Crystal, Space group, System, Functional, Remark, Result, experimental value
NaV2O5 (sodium vanadium oxide), Pmmn, -, MACE-MPA-0 (machine-learned potential), -, volume 13.5 Å³/atom, "volume = 12.25 Å³/atom (295 K, diffraction)"
Sc3CoC4 (scandium cobalt carbide), Immm, -, PBEsol, -, density of states within about 0.2 eV of the Fermi level 0.383 states/eV per atom, -
LiBSiSe4, I-4, -, PBEsol, without LO-TO splitting, highest zone-center phonon frequency 592 cm-1, -
CdZnSnO4 (cadmium zinc tin oxide), Pmc21, -, PBE, -, longest distance from Cd to its first shell of neighbours 2.570 Å, -
Be3NBi, Pmmm, -, revPBE+D3(BJ), -, density of states within about 0.2 eV of the Fermi level 0.282 states/eV per atom, -
intermetallic Zn3Bi2, Pn-3m, -, PET-OMAD-S (machine-learned potential), -, formation energy 0.29 eV/atom, -
intermetallic FeMnPdNi, Pmmm, using the FePtPdNi cell parameters, PBEsol, -, mean distance to the nearest neighbour 2.620 Å; mean distance from the Mn site to its 12 nearest neighbours 2.645 Å, -
Ta2O5 (tantalum oxide), Pmmn, -, PBE, -, lowest optical phonon at the zone centre (negative if imaginary) 24.55 cm⁻¹; mean electronic relative permittivity 5.250; long-wavelength refractive index (mean over directions) 2.291, "Ta2O5 (phase not stated): electronic permittivity = 4.8, refractive index = 2.28 (at 400 nm)"
GaAl2B2N5, R3m, -, PBEsol, -, formation energy -0.88 eV/atom, -
PbTiO2S, P4/mmm, -, SevenNet-l3i5 (machine-learned potential), -, volume 15.6 Å³/atom, -
GeC5Si2, Cm, "ε_[100] = +2%, uniaxial", r2SCAN, -, longest distance from C to its first shell of neighbours 2.016 Å; mean transverse strain -0.198 %, -
Sc2GaN3 (scandium gallium nitride), C2/m, "ε_[100] = -2%, uniaxial", PBE, -, volume 10.9 Å³/atom, -
Li2NiGaF7 (lithium nickel gallium fluoride), Ima2, -, r2SCAN, -, net magnetic moment 0.00 μB/atom, -
Nb3CN2, P-3m1, biaxially strained by -1.2% in the (0001) plane, PET-MAD-S 1.6 (machine-learned potential), -, volume 11.0 Å³/atom, -
NaBiTi2O6, C2/m, -, r2SCAN, -, energy relative to the P4/mmm structure 18.76 meV/atom, -
KRbSeBr6, P42/mmc, -, r2SCAN+D3(BJ), doubtful: it includes the strain energy of another functional's geometry, formation energy -1.22 eV/atom, -
Lu4AlNbO10 (lutetium aluminum niobium oxide), Cc, -, r2SCAN, -, hole mass (harmonic mean over directions) 4.411 m_e, -
lonsdaleite-type Sn, -, -, GFN1-xTB (tight binding), -, shear modulus (Hill average) 20.64 GPa; Young's modulus (Hill average) 55.34 GPa; elastic constant C11 87.93 GPa; elastic constant C12 46.50 GPa; elastic constant C13 39.19 GPa; elastic constant C33 94.43 GPa, "Sn (body-centred tetragonal, I41/amd): shear modulus = 19 GPa; Sn (tetragonal, I41/amd): Young's modulus = 49.9 GPa"
intermetallic RhCu, P-6m2, -, PBEsol, -, net magnetic moment 0.24 μB/atom, -
Mg14HfSn, Amm2, -, PBE, -, lattice constant a 10.36 Å; lattice constant b 6.230 Å; lattice constant c 11.19 Å; density 2.932 g/cm³; mean distance to the nearest neighbour 3.097 Å, -
SrBeS4 (strontium beryllium sulfide), P21/c, -, PBE, -, density 2.669 g/cm³; mean distance to the nearest neighbour 2.284 Å; lattice constant a 9.159 Å; lattice constant b 5.589 Å; lattice constant c 5.582 Å; β of the conventional cell 101.7 °, -
In3Ga3Sb2As4, Pm, -, PBEsol, -, volume 27.5 Å³/atom, -
Sn4C3Ge, P-4m2, -, PET-OMat-S (machine-learned potential), -, lowest optical phonon at the zone centre (negative if imaginary) 60.48 cm⁻¹, -
Fe3NiB4 (iron nickel boride), Pmn21, -, SCAN, doubtful: it includes the strain energy of another functional's geometry, formation energy -0.25 eV/atom, -
BAlAsSb, R3m, -, PET-OMAD-S (machine-learned potential), -, bulk modulus 53 GPa, -
SnPt2S6 (tin platinum sulfide), P-3m1, -, PBE+D3(BJ), -, volume 19.2 Å³/atom, -
ilmenite-type MnSnO3, -, -, PBEsol, -, lattice constant a 5.358 Å; lattice constant c 14.44 Å; density 6.153 g/cm³; mean distance to the nearest neighbour 2.061 Å; shortest distance from Mn to its first shell of neighbours 2.102 Å; longest distance from Mn to its first shell of neighbours 2.315 Å, "a = 5.359, c = 14.505 Å (diffraction)"
α-SnO, P4/nmm, biaxially strained by -1.2% in the (001) plane, r2SCAN+D3(BJ), without LO-TO splitting, highest zone-center phonon frequency 500 cm-1, -
PtCoGeSi, Pmc21, "ε_[100] = -4.5%, uniaxial", revPBE, -, density of states within about 0.2 eV of the Fermi level 0.316 states/eV per atom, -
In5Al2N5Sb2, R3m, -, PET-OMat-S (machine-learned potential), without LO-TO splitting, highest zone-center phonon frequency 728 cm-1, -
WMoTe4 (tungsten molybdenum telluride), -, two-dimensional crystal, SevenNet-l3i5 (machine-learned potential), without LO-TO splitting, highest zone-center phonon frequency 262 cm-1, -
Pb2ZrNbO6 (lead zirconium niobium oxide), P4/mmm, at 4 GPa, PBEsol, -, calculated band gap 0.00 eV, -